First-principles data

formula & space group & method & result & expt. \\
\hline
LAO & Imma & r2SCAN & principal EFG component V$_{zz}$ at the La site -2.76 ×10²¹ V/m²; La-site field-gradient asymmetry parameter 0.69; La NQCC (absolute value) 13.8 MHz; highest La NQR frequency 2.80 MHz; principal EFG component V$_{zz}$ at the Al site 0.039 ×10²¹ V/m²; Al-site field-gradient asymmetry parameter 0.86 & LaAlO3 (R-3c): quadrupole coupling = 7.1 MHz (for La, give or take 0.4, for ¹³⁹La, by nuclear magnetic resonance, on a powder) \\
LiAcSiO$_4$ & Pnma & r2SCAN & principal EFG component V$_{zz}$ at the Si site -1.12 ×10²¹ V/m²; Si-site field-gradient asymmetry parameter 0.96 & - \\